At the r2SCAN level, AlNiLa2 in Pm-3m shows an average volume per atom of 25 A^3/atom.
At the r2SCAN level, Al2NiLa in Cmcm shows an average volume per atom of 20 A^3/atom.
According to r2SCAN, RbBF4 in P42/nmc has an average volume per atom of 16 A^3/atom. Experimentally, RbBF4 (Pnma) has a volume of 15.61 Å³/atom (diffraction).
According to r2SCAN, Mn4Fe5Ga2Ge3 in Cmmm has an average volume per atom of 13 A^3/atom.
At the PBE level, InAuPdMg in P4/nmm shows an average volume per atom of 18 A^3/atom.
At the PBE level, IrSr2 in Fm-3m shows an average volume per atom of 32 A^3/atom.
According to r²SCAN+rVV10, BiLiOCl2 in P4/nmm has an average volume per atom of 19 A^3/atom.
At the r2SCAN level, Ga3ScN4 in Pmn21 shows an average volume per atom of 12 A^3/atom.
According to r²SCAN+rVV10, La3CO2 in P-3m1 has an average volume per atom of 18 A^3/atom.
According to r²SCAN+rVV10, KSiHS in Pnma has an average volume per atom of 22 A^3/atom.
According to r2SCAN, Ni4Mn3Sb3 in I-4m2 has an average volume per atom of 16 A^3/atom.
At the r2SCAN level, InY3Na4O8 in C2 shows an average volume per atom of 13 A^3/atom.